DFT results

Within MACE-MPA-0 (machine-learned potential), BaSnCuSe3 [P21/m] (-2% biaxial strain in the (010) plane) is found to have a strain energy of 4.161 meV per atom and an average in-plane stress (σ_xx + σ_yy)/2 (tensile > 0) of -1.193 GPa. KCuPS4 [I-4] was studied in PBEsol (remark: doubtful: the smearing may have much effect on the result), where its net magnetic moment μ equals 0.13 μB/atom. MgCd2Zn3S6 [P3m1] was studied in PBEsol, where its atomic volume equals 21.5 Å³ per atom. Within PBEsol, In4Ga2AlAs7 [C2] ((001)-plane biaxial strain: -1.6%) (remark: doubtful: the gap is so narrow that the bands may be inverted) is found to have an electron effective mass m* of 0.02 m0. Within vdW-DF-C09, Na2ZnSiTe4 [I-4] (remark: doubtful: it relaxed to a cell whose proportions differ from the given one's by over 8%) is found to have an atomic volume of 30.7 Å³ per atom. Within rev-vdW-DF2, Hf2TaS4Se2 [Cm] (on the lattice of Hf2VS4Se2) is found to have an electronic density of states near the Fermi level (within about 0.2 eV) of 0.304 states/eV per atom. CaPb3 [Pm-3m] ((001)-plane biaxial strain: -2%) was studied in PBEsol (remark: doubtful), where its electronic density of states near the Fermi level (within about 0.2 eV) equals 0.450 states/eV per atom and its Fermi-surface average of v_F equals 5.250 10⁵ m/s. C2H4N2S2 [P21/c] (at 2 GPa) was studied in HSE06+D3(BJ) (remark: without LO-TO splitting), where its ω_max(Γ) equals 3244 cm⁻¹. SnZn2SeS2 [C2/m] was studied in PET-OMat-S (machine-learned potential), where its lowest Γ-point phonon frequency excluding acoustic modes (imaginary reported as negative) equals -98.89 cm⁻¹. Ta4Fe5Ge [P4/mmm] was studied in MACE-MPA-0 (machine-learned potential), where its atomic volume equals 13.8 Å³ per atom. chalcopyrite CuAlTe2 ((001)-plane biaxial strain: -1.5%) was studied in HSE06, where its a-axis lattice constant equals 5.980 Å, its lattice constant c equals 12.21 Å, its calculated density equals 5.260 g cm⁻³, its mean nearest-neighbour distance equals 2.599 Å, its minimum first-shell distance around Al equals 2.625 Å and its maximum distance from Al to its first-shell neighbors equals 2.625 Å. Experimentally, unstrained CuAlTe2 (I-42d) has a = 5.96, c = 11.78 Å (experimental value quoted from Hahn et al.). Experimentally, unstrained CuAlTe2 (chalcopyrite, I-42d) has a density of 5.5 g/cm³. SNF [P-42_1c] was studied in vdW-DF2, where its computed band-gap energy equals 2.59 eV. Cd2Zn3STe4 [R3m] was studied in PBEsol (remark: without LO-TO splitting), where its ω_max(Γ) equals 304 cm⁻¹. Within MACE-MPA-0 (machine-learned potential), BaFeRhO6 [P312] is found to have an atomic volume of 15.3 Å³ per atom. Ir5Al [P4/mmm] was studied in MS-B86bl, where its electronic density of states near the Fermi level (within about 0.2 eV) equals 1.147 states/eV per atom. Nb2MoO8 [Cmm2] ((001)-plane biaxial strain: +1%) was studied in MGGAC, where its hole effective mass (harmonic mean over directions) equals 2.300 m0.